Calculated properties

1. Mg2InBi (P2_1/m, monoclinic): r2SCAN+rVV10 average volume per atom 25.3 A^3/atom
2. La2Fe2Al2C (C2/m, monoclinic): DFT (r2SCAN) average volume per atom 19.7 A^3/atom
3. LaWN3 (P4mm, tetragonal): DFT (r2SCAN) average volume per atom 13.4 A^3/atom
4. Cs2GaTiI6 (Immm, orthorhombic): r2SCAN+U+rVV10 average volume per atom 41.4 A^3/atom
5. Y4Pd3Au (Pmm2): DFT (r2SCAN) average volume per atom 22.7 A^3/atom
6. K2AgZnBr5 (Cmc2_1, orthorhombic): r2SCAN+rVV10 average volume per atom 29.0 A^3/atom
7. Rh3IrPt12 (P4/mmm, tetragonal): DFT (r2SCAN) average volume per atom 14.9 A^3/atom
8. TaVRhPt (Pmmm, orthorhombic): DFT (r2SCAN) average volume per atom 14.9 A^3/atom
9. BeSc6Br10 (P-1, triclinic): r2SCAN+rVV10 average volume per atom 25.8 A^3/atom
10. La2Rh2Ir3B4 (Fmmm): DFT (r2SCAN) average volume per atom 14.4 A^3/atom
11. simple cubic As: DFT (r2SCAN) average volume per atom 19.8 A^3/atom [experimental value: As (R-3m): volume 21.53 Å³/atom (diffraction)]
12. K2GeSi3O9 (P6_3/m, hexagonal): DFT (r2SCAN) average volume per atom 12.6 A^3/atom